We ran HSE06 on monoclinic In5Cl4F3 in C2/m and found that its theoretical minimum direct band gap is 2.55 eV and its theoretical band gap with SOC is 2.47 eV.
We ran r²SCAN+rVV10 on tetragonal K7O2I2Cl in I4/mmm and found that its theoretical minimum direct band gap is 1.59 eV and its theoretical band gap with SOC is 1.58 eV.
When orthorhombic CsSc3F10 in Pmma is calculated with r2SCAN, the theoretical minimum direct band gap is 6.38 eV.
We ran HSE06 on GaPO3Se in P1 and found that its theoretical minimum direct band gap is 4.36 eV and its theoretical band gap with SOC is 4.29 eV.
When K2Li2TeSe in P4mm is calculated with HSE06, the theoretical minimum direct band gap is 3.32 eV, the theoretical band gap with SOC is 3.09 eV and the theoretical lowest direct bandgap including spin-orbit interaction is 3.09 eV.
We ran HSE06 on orthorhombic CuPtAsS2 in Cmc2_1 and found that its theoretical minimum direct band gap is 1.08 eV, its theoretical band gap with SOC is 0.42 eV and its theoretical lowest direct bandgap including spin-orbit interaction is 1.13 eV.
When cubic K2FePuO6 in Fm-3m is calculated with r²SCAN+U, the theoretical minimum direct band gap is 1.65 eV and the theoretical band gap with SOC is 1.45 eV.
We ran r²SCAN+U+rVV10 on monoclinic RbCaMnCl5 in C2/c and found that its theoretical minimum direct band gap is 4.84 eV.
When monoclinic K2PdF8 in C2/m is calculated with HSE06, the theoretical minimum direct band gap is 0.21 eV.
When trigonal Rb3NaHg2H8 in P-3m1 is calculated with HSE06, the theoretical minimum direct band gap is 4.19 eV, the theoretical band gap with SOC is 4.10 eV and the theoretical lowest direct bandgap including spin-orbit interaction is 4.16 eV.
When Cu2CdI2Br2 in P2 is calculated with HSE06, the theoretical minimum direct band gap is 2.35 eV, the theoretical band gap with SOC is 2.21 eV and the theoretical lowest direct bandgap including spin-orbit interaction is 2.21 eV.
When hexagonal Mo2TeSe3 in P-6m2 is calculated with HSE06, the theoretical minimum direct band gap is 1.04 eV, the theoretical band gap with SOC is 0.86 eV and the theoretical lowest direct bandgap including spin-orbit interaction is 0.86 eV. In experiments on Mo2TeSe3 (alloy, P63/mmc), the optical gap is 1.42 eV (1 layer, photoluminescence peak).
We ran HSE06 on rhombohedral InSbTe3 in R3m and found that its theoretical minimum direct band gap is 0.87 eV, its theoretical band gap with SOC is 0.14 eV and its theoretical lowest direct bandgap including spin-orbit interaction is 0.67 eV.
We ran HSE06 on tetragonal Ca2YbSbBr3 in P4/mmm and found that its theoretical minimum direct band gap is 1.85 eV, its theoretical band gap with SOC is 1.57 eV and its theoretical lowest direct bandgap including spin-orbit interaction is 1.57 eV.
We ran HSE06 on monoclinic Li3Bi2ScS6 in C2/m and found that its theoretical minimum direct band gap is 2.79 eV, its theoretical band gap with SOC is 1.81 eV and its theoretical lowest direct bandgap including spin-orbit interaction is 2.24 eV.
We ran r2SCAN on CsRuV2O8 in C2/m and found that its theoretical minimum direct band gap is 1.04 eV.
We ran HSE06 on orthorhombic KTlSeO4 in Cmcm and found that its theoretical minimum direct band gap is 5.20 eV, its theoretical band gap with SOC is 4.78 eV and its theoretical lowest direct bandgap including spin-orbit interaction is 4.82 eV.
We ran r2SCAN on monoclinic K3Y2BiO6 in C2/m and found that its theoretical minimum direct band gap is 3.63 eV and its theoretical band gap with SOC is 3.19 eV.
When monoclinic C4H10N4O2 in C2/c is calculated with HSE06, the theoretical minimum direct band gap is 4.69 eV and the theoretical band gap with SOC is 4.68 eV.
We ran HSE06 on AgHgPS3 in Cc and found that its theoretical minimum direct band gap is 2.23 eV, its theoretical band gap with SOC is 2.00 eV and its theoretical lowest direct bandgap including spin-orbit interaction is 2.23 eV.
When KCuPO4·H2O in P21/c is calculated with HSE06, the theoretical minimum direct band gap is 4.05 eV.
When orthorhombic TlAlTiO4 in Imm2 is calculated with r2SCAN, the theoretical minimum direct band gap is 3.61 eV and the theoretical band gap with SOC is 3.38 eV.
We ran GW (G₀W₀@r²SCAN) on tetragonal Ba2Ag2CoO2Se2 in I4/mmm and found that its theoretical minimum direct band gap is 1.78 eV, its theoretical band gap with SOC is 1.77 eV, its QP renormalization factor Z_VBM is 0.65 and its QP renormalization factor Z_CBM is 0.77. In experiments on it, the band gap is 1.49 eV (optical).
We ran HSE06 on rhombohedral Zn3Al2SeS5 in R3 and found that its theoretical minimum direct band gap is 3.47 eV and its theoretical band gap with SOC is 3.41 eV.